Compound & Symmetry & experimental value & Theory & Result \\
\hline
BaF₆Mg₂ & #123 & - & DFT (r2SCAN) & electronic contribution to the dielectric constant 2.07 \\
K2Na(SCN)3 & R3 & - & DFT (r2SCAN) & electronic contribution to the dielectric constant 2.51; lowest zone-center optical phonon frequency 22 cm^-1; top of the phonon spectrum at Γ with the LO–TO correction applied 2143 cm^-1; mean infrared-active phonon frequency 35 cm^-1 \\
InLiTe₂ & #156 & - & DFT (r2SCAN) & electronic contribution to the dielectric constant 8.60 \\
Cl₄Li₂NbO & #12 & - & DFT (r2SCAN) & electronic contribution to the dielectric constant 4.01 \\
Ba₃Cu₂O₅S₂Sc₂ & #139 & - & DFT (r2SCAN) & electronic contribution to the dielectric constant 5.36; wavenumber of the softest optical phonon 44 cm^-1; top of the phonon spectrum at Γ with the LO–TO correction applied 771 cm^-1 \\
CsNbN2 & I-42d & - & DFT (r2SCAN) & electronic contribution to the dielectric constant 6.52; lowest zone-center optical phonon frequency 37 cm^-1; top of the phonon spectrum at Γ with the LO–TO correction applied 1040 cm^-1; mean infrared-active phonon frequency 100 cm^-1 \\
BeF₆Si & #148 & - & DFT (r2SCAN) & electronic contribution to the dielectric constant 2.09 \\
low kalsilite (AlKO₄Si) & - & - & DFT (r2SCAN) & electronic contribution to the dielectric constant 2.37 \\
CdGeN2 & I-42d & - & DFT (r2SCAN) & electronic contribution to the dielectric constant 6.29; lowest zone-center optical phonon frequency 118 cm^-1; top of the phonon spectrum at Γ with the LO–TO correction applied 809 cm^-1 \\
AgBr₂K & #123 & - & DFT (r2SCAN) & electronic contribution to the dielectric constant 3.69; wavenumber of the softest optical phonon -40 cm^-1; top of the phonon spectrum at Γ with the LO–TO correction applied 204 cm^-1 \\
Br₂H₁₂Sr₇ & #174 & - & DFT (r2SCAN) & electronic contribution to the dielectric constant 3.77; lowest zone-center optical phonon frequency 69 cm^-1; top of the phonon spectrum at Γ with the LO–TO correction applied 1067 cm^-1; mean infrared-active phonon frequency 186 cm^-1 \\
InLiO₂ & #141 & - & DFT (r2SCAN) & electronic contribution to the dielectric constant 3.96; wavenumber of the softest optical phonon 130 cm^-1; top of the phonon spectrum at Γ with the LO–TO correction applied 672 cm^-1; total width of the hyperbolic bands 444 cm^-1 \\
AgCa₂LiP₂ & #62 & - & DFT (r2SCAN) & electronic contribution to the dielectric constant 9.06; lowest zone-center optical phonon frequency -13 cm^-1; top of the phonon spectrum at Γ with the LO–TO correction applied 496 cm^-1 \\
S₄SiSn₂ & #4 & - & DFT (r2SCAN) & electronic contribution to the dielectric constant 7.48 \\
scheelite-type O₄PbW & - & electronic permittivity 4.3 (single crystal, in the basal plane, 293 K, infrared reflectivity oscillator fit) & hybrid DFT (HSE06) & electronic contribution to the dielectric constant 4.25; lowest zone-center optical phonon frequency 48 cm^-1; top of the phonon spectrum at Γ with the LO–TO correction applied 943 cm^-1 \\
CaCoH₆K & #216 & - & DFT (r2SCAN) & electronic contribution to the dielectric constant 3.49; lowest zone-center optical phonon frequency 148 cm^-1; top of the phonon spectrum at Γ with the LO–TO correction applied 1822 cm^-1; mean infrared-active phonon frequency 162 cm^-1 \\
CsLuO₆Sn₂ & #193 & - & DFT (r2SCAN) & electronic contribution to the dielectric constant 2.93; lowest zone-center optical phonon frequency 7 cm^-1; top of the phonon spectrum at Γ with the LO–TO correction applied 580 cm^-1 \\
HfO₅Y₂ & #63 & - & hybrid DFT (HSE06) & electronic contribution to the dielectric constant 3.37; lowest zone-center optical phonon frequency 75 cm^-1; top of the phonon spectrum at Γ with the LO–TO correction applied 778 cm^-1 \\
K₂Sb₂Si & #72 & - & DFT (r2SCAN) & electronic contribution to the dielectric constant 7.05 \\
β-GaS & - & electronic permittivity 7.2 (in the basal plane, at 295 K, by far-infrared transmission, on a single crystal) & DFT (r2SCAN) & electronic contribution to the dielectric constant 5.55; lowest zone-center optical phonon frequency 16 cm^-1; top of the phonon spectrum at Γ with the LO–TO correction applied 362 cm^-1; mean infrared-active phonon frequency 294 cm^-1 \\
C₄N₄PtZn & #132 & - & DFT (r2SCAN) & electronic contribution to the dielectric constant 2.68; lowest zone-center optical phonon frequency 38 cm^-1; top of the phonon spectrum at Γ with the LO–TO correction applied 2292 cm^-1 \\
Br₃RbSn & #74 & - & DFT (r2SCAN) & electronic contribution to the dielectric constant 5.21 \\
monazite-type BiO₄P & - & - & DFT (r2SCAN) & electronic contribution to the dielectric constant 4.17; lowest zone-center optical phonon frequency 52 cm^-1; top of the phonon spectrum at Γ with the LO–TO correction applied 1155 cm^-1 \\
glaserite K₃NaO₈S₂ & - & - & DFT (r2SCAN) & electronic contribution to the dielectric constant 2.30 \\
Mg(N3)2 & Pnnm & - & DFT (r2SCAN) & electronic contribution to the dielectric constant 2.62; lowest zone-center optical phonon frequency 29 cm^-1; top of the phonon spectrum at Γ with the LO–TO correction applied 2324 cm^-1 \\
Cu₂HfS₅Sr₂ & #12 & - & DFT (r2SCAN) & electronic contribution to the dielectric constant 7.21; lowest zone-center optical phonon frequency 46 cm^-1; top of the phonon spectrum at Γ with the LO–TO correction applied 341 cm^-1 \\
K₂Se₃ & #36 & - & DFT (r2SCAN) & electronic contribution to the dielectric constant 5.75 \\
AlF₆Li₃ & #12 & - & DFT (r2SCAN) & electronic contribution to the dielectric constant 1.92; wavenumber of the softest optical phonon -187 cm^-1; top of the phonon spectrum at Γ with the LO–TO correction applied 748 cm^-1 \\
orthorhombic Mo₃O₁₂Sc₂ & - & - & DFT (r2SCAN) & electronic contribution to the dielectric constant 3.18; wavenumber of the softest optical phonon 26 cm^-1; top of the phonon spectrum at Γ with the LO–TO correction applied 1008 cm^-1; largest principal value of Z*(Sc) 5.83 e; refractive index for light polarised along the slowest principal axis 1.80 \\
S₃Sb₂ & #11 & S3Sb2 (phase not stated): electronic permittivity 7.2 (single crystal, in the basal plane, 90 K, far-infrared reflectivity) & DFT (r2SCAN) & electronic contribution to the dielectric constant 10.68 \\
Cl₄Zr & #65 & - & DFT (r2SCAN) & electronic contribution to the dielectric constant 3.32 \\
Au₃Se₂Tl & #164 & - & DFT (r2SCAN) & electronic contribution to the dielectric constant 10.94 \\